First-principles data

Q: What does TASK give for CaCd3O4 (Cmmm)?
A: The calculated band gap is 1.47 eV.

Q: What does HSE03 give for Fe2Ni4PdPt (P4/mmm)?
A: The calculated band gap is 0.00 eV.

Q: What does mBEEF give for BaGe3O4 (P-62c) (+2.4% biaxial strain in the (10-10) plane)?
A: The calculated band gap is 2.82 eV.

Task: estimate the PBEsol result for Cs2Zn2BiP (P-6m2).
Answer: calculated band gap 0.00 eV

Task: estimate the LDA result for C10H8I2N2Pt (C2/c) (at 1.5 GPa).
Answer: calculated band gap 1.45 eV

Q: What does LDA give for Sc5SiSe4S (C2/m) (-1% biaxial strain in the (001) plane)?
A: The calculated band gap is 0.00 eV.

Task: estimate the HSE06 result for CaN5Zr4 (I4/m).
Answer: calculated band gap 0.00 eV

Task: estimate the HSE06 result for Mg2NiAu3Zn10 (Cm).
Answer: calculated band gap 0.00 eV

Task: estimate the HSE06+D3(BJ) result for GeAs2 (Pbam).
Answer: calculated band gap 1.03 eV
Experiment gives it a band gap of 1.06 eV (orthorhombic GeAs2 type).

Q: What does HSE06 give for MoNbS8W2 (P3m1) (-1.2% uniaxial strain along [1-100])?
A: The calculated band gap is 0.00 eV.

Q: What does DD-PBE0 give for C18H8N4O2 (C2/m)?
A: The calculated band gap is 3.69 eV.

Task: estimate the DD-r²SCANH result for C10H6Cl2N2S2 (P-1) (at 2 GPa).
Answer: calculated band gap 4.02 eV

Q: What does r2SCAN give for cubic Hf3N4 (I-43d) (+3% biaxial strain in the (110) plane, other dimensions held)?
A: The calculated band gap is 1.42 eV.
As measured, unstrained Hf3N4 (I-43d) has a band gap of 1.8 eV (at an unstated temperature, by x-ray absorption and emission).

Task: estimate the HSE06 result for AgCo (R-3m) (at 4 GPa).
Answer: calculated band gap 0.00 eV

Task: estimate the HSE06 result for ordered Sr0.25Ca0.75Cu (P3m1).
Answer: calculated band gap 0.00 eV

Task: estimate the vdW-DF3-opt1 result for CsRbZn2SbP (P-3m1).
Answer: calculated band gap 0.00 eV

Q: What does HSE06 give for AlMnSn (P4/nmm) (spins parallel)?
A: The calculated band gap is 0.00 eV.

Task: estimate the r²SCAN+D3(BJ) result for Bi2O4Sr (C2/m) (-2% biaxial strain in the (100) plane).
Answer: calculated band gap 3.10 eV

Q: What does HSE06 give for chalcopyrite CuInS2?
A: The calculated band gap is 1.23 eV.
When CuInS2 (I-42d) is measured, the band gap is 1.53 eV (chalcopyrite).

Q: What does MS0 give for NNb (Cmcm)?
A: The calculated band gap is 0.00 eV.
Experimentally, NNb (phase not stated) has a band gap of 0 eV (a metal, no gap).

Q: What does r2SCAN give for AlCo3Ga2 (P4/mmm)?
A: The calculated band gap is 0.00 eV.

Task: estimate the LDA result for CoIr7Ru4 (C2) (-3.6% uniaxial strain along [010]).
Answer: calculated band gap 0.00 eV

Q: What does LDA+U give for Co2Lu3Zn (P4/mmm) (on the lattice of Y3Co2Zn)?
A: The calculated band gap is 0.00 eV.

Q: What does LDA give for ordered GaAs0.75Sb0.25 (P-4m2) (on the lattice of In4As3Sb)?
A: The calculated band gap is 0.00 eV.
Measurements on GaAs0.75Sb0.25 (alloy, F-43m) find a band gap of 1.08 eV (film, 300 K, photoemission).